1. cubic perovskite strontium stannate: DFT (PBEsol) bulk modulus B 157 GPa
2. GaAl2N3 [Pm], -0.5% uniaxial strain along [010]: GLLB-SC calculated band-gap energy 4.77 eV [expt.: GaAl2N3 (alloy, P63mc): band gap 4.87 eV (film, optical transmittance and reflectance)]
3. Hg2Zn6S7Se [P3m1], -2% biaxial strain in the (11-20) plane: SevenNet-0 (machine-learned potential) volume 21.8 Å3/atom
4. K-Mg-Ga compound KMg₂Ga [#216]: DFT (PBEsol) second-order elastic constant C44 10.47 GPa, ν_VRH 0.348, polycrystalline longitudinal sound velocity 3.687 km s⁻¹, polycrystalline transverse sound velocity 1.781 km s⁻¹, θ_D^el 202.9 K
5. SOD-magnesia: PBE+D3(BJ) volume 15.1 Å3/atom [expt.: MgO (Fm-3m): volume 9.34 Å³/atom (296 K, diffraction)]
6. strontium zirconium antimonide (SrZrSb₂) [#166]: DFT (PBE) (remark: without LO-TO splitting) top zone-centre optical mode 171 1/cm
7. thorium osmium silicide (ThOs₂Si₂) [#139], -1.5% uniaxial strain along [001]: SevenNet-0 (machine-learned potential) wavenumber of the lowest-lying optical phonon at the Brillouin zone centre (negative if imaginary) 58.44 1/cm
8. gold gallium telluride (AuGaTe₂) [#160]: PW91 ΔH_f -0.21 eV/atom
9. MnAu2 [I4/mmm]: CHGNet 0.3.0 (machine-learned potential) wavenumber of the lowest-lying optical phonon at the Brillouin zone centre (negative if imaginary) 61.43 1/cm
10. molybdenum chromium oxide (MoCr₃O₈) [#6]: RPBE (remark: doubtful: it includes the strain energy of another functional's geometry) ΔH_f -1.81 eV/atom
11. Mg₂SrCO [#156], -2.4% biaxial strain in the (10-10) plane, other dimensions held: DFT (PBEsol) strain energy per atom 10.29 meV/atom, average in-plane stress (tensile positive) -4.607 GPa
12. In₃NAsSb [#156]: r2SCAN meta-GGA volume 25.8 Å3/atom